Simulation summary

TlSbBr4 (P2/c)
functional: DFT (PBE)
volume: 39.8 Å³ per atom

TlNaSe2 (I-42d)
functional: r2SCAN+rVV10
volume: 30.8 Å³ per atom

GaTlRb2Te4 (C2/c)
functional: r2SCAN meta-GGA
volume: 40.6 Å³ per atom

ThNa2S3 (C2/c)
functional: HSEsol
volume: 23.4 Å³ per atom

PbSc3O (Pm-3m)
functional: DFT (PBE)
volume: 18.1 Å³ per atom

AuRb2Sb (Cmcm)
functional: DFT (PBE)
volume: 39.4 Å³ per atom

Cu14Pt3Y2 (R32)
functional: r2SCAN meta-GGA
volume: 14.0 Å³ per atom

NiCaO3 (P6_3/mmc)
functional: r2SCAN+U
volume: 10.9 Å³ per atom

Cu3CaO4 (Pm-3n)
functional: DFT (PBE)
volume: 11.0 Å³ per atom

HfRuSi (Ima2)
functional: DFT (PBE)
volume: 15.7 Å³ per atom

Ba2RaSb2 (P-3m1)
functional: r2SCAN meta-GGA
volume: 46.0 Å³ per atom

SrSnSe2 (Pmm2)
functional: r2SCAN+rVV10
volume: 29.1 Å³ per atom

NiFe2F8 (C2/m)
functional: r2SCAN+U
volume: 12.4 Å³ per atom

Li2BeF4 (Cm)
functional: r2SCAN meta-GGA
volume: 8.9 Å³ per atom
lab value: Li2BeF4 (R-3): volume = 10.82 Å³/atom (diffraction)

VTl2CsS4 (Ama2)
functional: DFT (PBE)
volume: 31.3 Å³ per atom

IrRb2F6 (P-3m1)
functional: DFT (PBE)
volume: 17.7 Å³ per atom
lab value: volume = 16.45 Å³/atom (296 K, diffraction)